First-principles data

compound; space group; system; theory; remark; result; lab value
In2BN2P; Imm2, no. 44; -; HSE12s; -; calculated smallest direct gap 0.814 eV; -
Nb2Pd3; Immm, no. 71; +3% [010] uniaxial strain; HSE06; -; "density of states N(E) averaged over approximately E_F ± 0.2 eV 0.575 states/eV per atom; ΔE vs. the undeformed cell 6.788 meV per atom; stress along the uniaxial loading direction (positive for tension) 4.941 GPa"; -
LaGd3Y4Bi4; C2/m, no. 12; -; HSE06; -; calculated band-gap energy 0.0 eV; -
LiLa2AgO2Se2; P-4m2, no. 115; -; PBEsol; -; "minimum optical phonon frequency ω_min at the Γ point (imaginary modes negative) 57.61 cm⁻¹; ε_∞ (isotropic average) 6.881; static refractive index n(0) averaged over directions 2.623"; -
La2ScSn2; Immm, no. 71; at the lattice parameters of La2ScGe2; optB86b-vdW; -; density of states N(E) averaged over approximately E_F ± 0.2 eV 0.959 states/eV per atom; -
HfTiMoPd; P4mm, no. 99; -; PBEsol; -; Debye temperature derived from elastic moduli 309.7 K; -
RbAlBrCl5; P1, no. 1; -; vdW-DF3-opt1; -; cell volume per atom 31 Å³ per atom; -
NiAu3Al8; Pm-3m, no. 221; -; HSE06; -; calculated band-gap energy 0.0 eV; -
Ga6P2As3Sb; P-4m2, no. 115; +1% (001) biaxial strain; GFN1-xTB (tight binding); without LO-TO splitting; highest optical phonon frequency at Γ 313 cm⁻¹; -
TaTi3CN3; P3m1; on the lattice of TaW3CN3; LDA; -; net magnetic moment μ 0.0 μB/atom; -
Zr3Ti2Zn; P4/mmm, no. 123; -; BEEF-vdW; -; density of states N(E) averaged over approximately E_F ± 0.2 eV 1.433 states/eV per atom; -
K2LiTlI4; P2/m; -; rSCAN; -; calculated band-gap energy 3.5 eV; -
Rb2NaKH4; Cmmm; -; r2SCAN+D3(BJ)-ATM+SOC; doubtful; directional harmonic mean hole mass ⟨1/m_h*⟩⁻¹ 1.087 m0; -
Ag9Cu; P4/mmm, no. 123; -; MGGAC; -; calculated band-gap energy 0.0 eV; -
RhCu4; I4/mmm; -; PBEsol; -; intrinsic resistivity at 300 K 10 μΩ·cm; -
Cs2PdF6; P-3m1; -; r2SCAN; -; "unit-cell parameter a 6.193 angstrom; mass density 4.844 g/cm^3; mean nearest-neighbor separation 2.191 angstrom; smallest first-neighbour distance of fluorine 1.923 angstrom; distance from F to its farthest first-shell neighbor 1.923 angstrom"; -
LaInOSe2; Aem2, no. 39; -; PBEsol; -; "unit-cell parameter a 13.32 angstrom; lattice parameter b 5.774 angstrom; cell length c 5.831 angstrom; mass density 6.335 g/cm^3; mean nearest-neighbor separation 2.482 angstrom"; -
CdHgBe5S7; R3m, no. 160; -; PBEsol; -; Debye temperature derived from elastic moduli 411.1 K; -
ordered Hg0.5Cd0.5C2N2S2; I-4, no. 82; +3% [100] uniaxial strain; HSE06; -; calculated smallest direct gap 3.701 eV; unstrained Hg0.5Cd0.5C2N2S2 (I-4): band gap 3.27 eV
Cu2CdGeSe2Te2; Fmm2, no. 42; -; PET-MAD-S 1.6 (machine-learned potential); -; cell volume per atom 26 Å³ per atom; -
FeGa2Si; P63/mmc; -1.2% biaxial strain in the (0001) plane; WC; -; "density of states N(E) averaged over approximately E_F ± 0.2 eV 0.417 states/eV per atom; ΔE vs. the undeformed cell 4.426 meV per atom; direction-averaged in-plane stress σ_ip (positive for tension) -4.336 GPa"; -
ordered CdS0.25Te0.75; Cm, no. 8; -; PBEsol; without LO-TO splitting; highest optical phonon frequency at Γ 259 cm⁻¹; -
GaAl2BAs4; R3m, no. 160; -; r2SCAN; -; "unit-cell parameter a 3.870 angstrom; cell length c 38.15 angstrom; mass density 4.372 g/cm^3; mean nearest-neighbor separation 2.309 angstrom"; -
D022 NbPd3; -; -; WC; -; "density of states N(E) averaged over approximately E_F ± 0.2 eV 0.480 states/eV per atom; average band velocity magnitude at E_F 4.559 10⁵ m/s"; -